First-principles data

Q: What does r²SCANh give for RaHfN2 [Pna2_1]?
A: The V/N is 20.6 Å³/atom.

Task: estimate the HSE06 result for W3N4 [I-43d].
Answer: V/N 9.2 Å³/atom
Experimentally, W3N4 (Pm-3m) has a volume of 10.01 Å³/atom (diffraction).

Task: estimate the r2SCAN result for Zr2Sb [I4/mmm].
Answer: V/N 22.7 Å³/atom

Task: estimate the HSEsol result for Sr6Ge2OS [P2_1/c].
Answer: V/N 28.7 Å³/atom

Q: What does r2SCAN give for K3Ir6Ge5Si [Imm2]?
A: The V/N is 19.7 Å³/atom.

Q: What does r²SCAN+rVV10 give for gadolinium oxytelluride (Gd2O2Te) [I4/mmm]?
A: The V/N is 19.5 Å³/atom.
Experiment gives Gd2O2Te (I4/mmm) a volume of 19.67 Å³/atom (diffraction).

Task: estimate the r2SCAN result for LuAP (LuAlO3) [P2_1/m].
Answer: V/N 11.0 Å³/atom

Task: estimate the HSE06 result for Mn2Cr(BO3)3 [C2/c].
Answer: V/N 8.9 Å³/atom

Task: estimate the HSE06 result for KBa3CaB3N6 [R-3m].
Answer: V/N 17.4 Å³/atom

Task: estimate the HSE06 result for Sr2HfTiO6 [P21/c].
Answer: V/N 12.7 Å³/atom

Task: estimate the r²SCAN0 result for RbAg7Bi8F32 [P4/mmm].
Answer: V/N 15.3 Å³/atom

Q: What does r2SCAN give for TaAl2Ge [I4/mmm]?
A: The V/N is 15.7 Å³/atom.

Task: estimate the r²SCAN+rVV10 result for RaBaAs [R3m].
Answer: V/N 54.6 Å³/atom

Q: What does r2SCAN give for Sc2IF5 [Pbam]?
A: The V/N is 20.9 Å³/atom.

Q: What does HSE06 give for Mg2HfSn3I14 [P1]?
A: The V/N is 45.2 Å³/atom.

Task: estimate the r²SCAN+rVV10 result for Zn5S3F4 [C2221].
Answer: V/N 15.1 Å³/atom

Task: estimate the r²SCAN+U result for Mg11Mn6Fe6O32 [R32].
Answer: V/N 10.6 Å³/atom

Q: What does r²SCANh give for Na4MgIn2GeSe2S6 [P2/m]?
A: The V/N is 20.8 Å³/atom.

Q: What does PBEsol give for cerium tetraboride (CeB4) [P4/mbm]?
A: The V/N is 10.3 Å³/atom.
In experiments on it, the volume is 10.62 Å³/atom (diffraction).

Q: What does r2SCAN give for PaFeGe [F-43m]?
A: The V/N is 19.1 Å³/atom.

Task: estimate the r2SCAN result for K3Sr2NbO6 [Fddd].
Answer: V/N 16.0 Å³/atom

Task: estimate the r²SCANh result for Ba7CuAl17Se32 [P1].
Answer: V/N 28.6 Å³/atom

Q: What does r2SCAN give for LaPa3N4 [P4/nmm] (treated as non-magnetic)?
A: The V/N is 15.8 Å³/atom.

Q: What does r²SCAN+rVV10 give for Cs2Se2 [Immm]?
A: The V/N is 47.0 Å³/atom.

Task: estimate the vdW-DF-cx result for CsNdTe2 [Fd-3m].
Answer: V/N 40.3 Å³/atom
In the lab, CsNdTe2 (R-3m) shows a volume of 40.78 Å³/atom (diffraction).

Task: estimate the r2SCAN result for CuWN2 [P63/mmc].
Answer: V/N 11.3 Å³/atom

Task: estimate the r2SCAN result for bismuth metasilicate (Bi2SiO5) [Cmc2_1].
Answer: V/N 14.0 Å³/atom

Q: What does HSE06 give for lithium iron(III) oxide (LiFeO2) [P6_3mc]?
A: The V/N is 9.8 Å³/atom.

Q: What does r2SCAN give for Gd3O(CO3)3(OH) [C2]?
A: The V/N is 11.1 Å³/atom.

Task: estimate the r2SCAN result for Mn3Ir [P6_3/mmc].
Answer: V/N 14.1 Å³/atom

Q: What does r2SCAN give for Pt2ZrIn [P6_3/mmc]?
A: The V/N is 18.7 Å³/atom.

Task: estimate the r2SCAN result for AgZnAsO4 [P6_3].
Answer: V/N 14.1 Å³/atom